Cu6GaSn in Pmm2, orthorhombic, -1.6% (001) biaxial strain by DFT (PBEsol) → unit-cell parameter a 4.172 angstrom, cell length b 5.254 angstrom, unit-cell parameter c 4.663 angstrom, ρ 9.254 g/cm³, average nearest-neighbor distance 2.543 angstrom, shortest Sn–X distance (X in the first shell) 2.627 angstrom
Cu5NiF8 in R-3m by DFT (r2SCAN) → largest on-site spin moment 1.730 Bohr magnetons
InGa2As3 in I-4m2, tetragonal, +0.8% (001) biaxial strain by GFN1-xTB (tight binding) → mean atomic volume 24.7 A^3/atom
TaNbVN3 in P-6, +3% biaxial strain in the (11-20) plane by DFT (PBEsol) → unit-cell parameter c 2.897 angstrom, ρ 9.307 g/cm³, average nearest-neighbor distance 2.048 angstrom, shortest V–X distance (X in the first shell) 2.086 angstrom, largest V–ligand distance in the first coordination shell 2.127 angstrom, strain perpendicular to the (11-20) plane -2.063 %
YSc2InN4 in P2/m, monoclinic by DFT (PBEsol) → avg. NN distance at the In site (6 neighbors) 2.364 angstrom
BaSnHf2O6 in P4/mmm, tetragonal by SevenNet-0 (machine-learned potential) → heat of formation -2.94 eV per atom
Se in C2/m by PBE+D3(BJ) → mean carrier speed at the Fermi energy 5.766 10⁵ m/s, total energy with respect to the P3121 structure 98.99 meV per atom
MgCdCl4, sheet by PBE0 → computed energy gap 6.51 eV
fluorite-type barium chloride by PET-OMAD-S+D3(BJ) (machine-learned potential) → incompressibility 36 GPa [measured: BaCl2 (Pnma): bulk modulus = 47.2 GPa]
alpha-cristobalite SiO2 in P43212, +1% uniaxial strain along [110] by non-SCC DFTB (tight binding) → E_strained − E_unstrained 0.265 meV per atom, longitudinal stress in uniaxial tension (+) or compression (−) 0.638 GPa
ordered Si2.5Ge0.5P4 in Pm, monoclinic, -1.5% (010) biaxial strain by DFT (PBE) → mean atomic volume 20.2 A^3/atom
CuInS2 in R-3m by DFT (r2SCAN) → heat of formation -0.47 eV per atom [measured: CuInS2 (I-42d): formation enthalpy = -222 kJ/mol (give or take 0.034, from 902 to 1,110 K, by Knudsen-cell mass spectrometry)]
AlRuN2 in R-3m by DFT (PBEsol) → density of states within about 0.2 eV of the Fermi energy 0.606 states/eV per atom, mean carrier speed at the Fermi energy 2.895 10⁵ m/s
Zr2V3W4Mo in Cmm2 by DFT (r2SCAN) → unit-cell parameter a 3.149 angstrom, cell length b 4.600 angstrom, unit-cell parameter c 22.19 angstrom, ρ 12.05 g/cm³, average nearest-neighbor distance 2.620 angstrom, shortest V–X distance (X in the first shell) 2.547 angstrom
tetragonal palladium sulfide by DFT (PBE) → second-order elastic constant C44 25.27 GPa, Poisson's ratio (Hill) 0.369, longitudinal acoustic velocity (polycrystalline average) 4.897 km/s, polycrystalline shear wave velocity 2.228 km/s, Debye temperature derived from elastic moduli 287.2 K
Cs4HfTiCl12 in R-3m, rhombohedral by PET-OMat-S (machine-learned potential) → mean atomic volume 33.7 A^3/atom
ordered AlP0.5As0.5 in R3m, rhombohedral by PBE+D3(BJ) (remark: doubtful: it includes the strain energy of another functional's geometry) → heat of formation -0.49 eV per atom
Ba6Y2Co4O15 in C2, monoclinic by PBE+U → heat of formation -2.65 eV per atom
8H-zinc sulfide, -1% (0001) biaxial strain by SevenNet-l3i5 (machine-learned potential) → E_strained − E_unstrained 1.762 meV per atom, average in-plane stress (tensile positive) -1.423 GPa
Cr2AlNbSe6 in R3, rhombohedral, -0.75% (0001) biaxial strain by DFT (PBEsol) → density of states within about 0.2 eV of the Fermi energy 0.324 states/eV per atom, near-EF spin polarization -48.69 %, largest on-site spin moment 2.652 Bohr magnetons, E_strained − E_unstrained 0.949 meV per atom, average in-plane stress (tensile positive) -0.991 GPa
Zr2NbO6 in P-3m1, trigonal, +3% (0001) biaxial strain by DFT (PBE) → mean atomic volume 11.1 A^3/atom
SrNi2GaSi in I4mm, tetragonal by RPBE → density of states within about 0.2 eV of the Fermi energy 0.616 states/eV per atom
Al2AsSbO8 in P222 by SevenNet-0+D3(BJ) (machine-learned potential) (remark: without LO-TO splitting) → maximum zone-center phonon frequency (no LO-TO splitting) 830 cm-1
Ta3VO10 in Pmm2, orthorhombic by DFT (PBE) → ρ 7.196 g/cm³, average nearest-neighbor distance 1.892 angstrom, unit-cell parameter a 3.789 angstrom, cell length b 7.411 angstrom, unit-cell parameter c 6.194 angstrom, avg. NN distance at the V site (5 neighbors) 1.884 angstrom
YbNi2SiGe in I4mm, +2.25% shear strain between [100] and [001] by DFT (PBE) → E_strained − E_unstrained 1.278 meV per atom, shearing stress 1.159 GPa
InBSF4 in F-43m, cubic by DFT (PBE) → density of states within about 0.2 eV of the Fermi energy 0.095 states/eV per atom
Ga5AlSb6 in Cm, monoclinic by PET-OMat-S (machine-learned potential) → Hill-averaged shear modulus GH 27.59 GPa, Hill Young's modulus EH 68.50 GPa, Poisson's ratio (Hill) 0.241, HV (empirical estimate) 4.166 GPa, longitudinal acoustic velocity (polycrystalline average) 3.989 km/s, polycrystalline shear wave velocity 2.329 km/s
KCaCO3F in P-6m2, hexagonal, +1% (0001) biaxial strain by PET-MAD-S 1.6 (machine-learned potential) → E_strained − E_unstrained 1.149 meV per atom, average in-plane stress (tensile positive) 1.262 GPa
21R-silicon carbide, uniaxial strain ∥ [0001]: +0.75% by PBE+D3(BJ) → orientationally averaged effective hole mass (harmonic average) 0.732 mₑ [measured: unstrained SiC (phase not stated): hole mass = 1 m_e (mean value)]
Ba3Fe4As4 in Pmmm, orthorhombic by DFT (PBE) → mean atomic volume 23.5 A^3/atom
α-titanium monoxide in C2/m, monoclinic, -1% (001) biaxial strain by DFT (r2SCAN) → largest O–ligand distance in the first coordination shell 2.149 angstrom, strain perpendicular to the (001) plane 0.701 %
Ba2TiReO6 in Fm-3m, cubic by MACE-MPA-0 (machine-learned potential) (remark: without LO-TO splitting) → maximum zone-center phonon frequency (no LO-TO splitting) 648 cm-1